{"compound": "Fe3GaVO8", "space_group": "Cm", "method": "r2SCAN+U", "bulk modulus B [GPa]": 165}
{"compound": "V3WFe8Ga4", "space_group": "Pm-3m", "method": "r2SCAN", "bulk modulus B [GPa]": 165}
{"compound": "Y4TiF16", "space_group": "P-1", "method": "r2SCAN+rVV10", "bulk modulus B [GPa]": 44}
{"compound": "Mn7Al19", "space_group": "P-3m1", "method": "r2SCAN", "bulk modulus B [GPa]": 98}
{"compound": "Nd3Tb3CrSbTe", "space_group": "P-6", "method": "PBEsol", "bulk modulus B [GPa]": 56}
{"compound": "K2SiAs2", "space_group": "Ibam", "method": "r2SCAN+rVV10", "bulk modulus B [GPa]": 26}
{"compound": "CrS2", "space_group": "P-3m1", "method": "r2SCAN+rVV10", "bulk modulus B [GPa]": 56}
{"compound": "BeZnGe2Sb4", "space_group": "I-42m", "method": "r2SCAN", "bulk modulus B [GPa]": 55}
{"compound": "BaPt2Si2", "space_group": "I4/mmm", "method": "r2SCAN", "bulk modulus B [GPa]": 50}
{"compound": "BaB3C2N", "space_group": "Pmma", "method": "r2SCAN", "bulk modulus B [GPa]": 117}
{"compound": "VO", "space_group": "P63/mmc", "method": "r2SCAN+U", "bulk modulus B [GPa]": 183}
{"compound": "Na2Cd12Se2S13", "space_group": "P1", "method": "r2SCAN+rVV10", "bulk modulus B [GPa]": 50}
{"compound": "ThCr2Si2-type SrCo2P2", "space_group": "I4/mmm", "method": "r2SCAN", "bulk modulus B [GPa]": 91}
{"compound": "ScTaMn4", "space_group": "F-43m", "method": "LDA", "bulk modulus B [GPa]": 240}
{"compound": "Ca2C3", "space_group": "C2/m", "method": "r2SCAN+rVV10", "bulk modulus B [GPa]": 88, "experiment": "bulk modulus 84 GPa (monoclinic C2/m, synchrotron powder XRD on decompression)"}
{"compound": "LaTh2Mn3C6", "space_group": "Amm2", "method": "PBEsol", "bulk modulus B [GPa]": 165}
{"compound": "LaCu3AlTc3O12", "space_group": "P21/m", "method": "r2SCAN+U", "bulk modulus B [GPa]": 225}
{"compound": "KCoAs", "space_group": "P4/nmm", "method": "r2SCAN+rVV10", "bulk modulus B [GPa]": 22}
{"compound": "CoMn3O4", "space_group": "Amm2", "method": "r2SCAN+U", "bulk modulus B [GPa]": 116}
{"compound": "hexagonal close-packed Zr", "method": "r2SCAN", "bulk modulus B [GPa]": 95, "experiment": "bulk modulus 91.1 GPa"}
{"compound": "Zr2(CN2)N2", "space_group": "P-3m1", "method": "r2SCAN", "bulk modulus B [GPa]": 170}
{"compound": "Cu3FeSc3RhO9", "space_group": "P3m1", "method": "r2SCAN+U", "bulk modulus B [GPa]": 169}
{"compound": "TaOI2Br", "space_group": "C2/m", "method": "r2SCAN+rVV10", "bulk modulus B [GPa]": 26}
{"compound": "ordered MgTe0.25Se0.75", "space_group": "R3m", "method": "r2SCAN+rVV10", "bulk modulus B [GPa]": 47}
{"compound": "Ba4Sb2Te", "space_group": "I-42d", "method": "r2SCAN+rVV10", "bulk modulus B [GPa]": 31}
{"compound": "Y2MnFeCo2Si4", "space_group": "P-4m2", "method": "r2SCAN", "bulk modulus B [GPa]": 138}
{"compound": "Nb6Mn6ZnGaSi4", "space_group": "C2/m", "method": "r2SCAN", "bulk modulus B [GPa]": 160}
{"compound": "Ti4Mn6AlGe", "space_group": "P-3m1", "method": "r2SCAN", "bulk modulus B [GPa]": 85}
{"compound": "Zr3Co", "space_group": "Cmcm", "method": "PBEsol", "bulk modulus B [GPa]": 111}
{"compound": "Nb2WCoB3", "space_group": "Cmcm", "method": "r2SCAN", "bulk modulus B [GPa]": 288}
{"compound": "ordered Sr0.5Ca0.5S", "space_group": "I41/amd", "method": "r2SCAN", "bulk modulus B [GPa]": 56}
{"compound": "Mn3Fe2Al3", "space_group": "P63/mcm", "method": "r2SCAN", "bulk modulus B [GPa]": 119}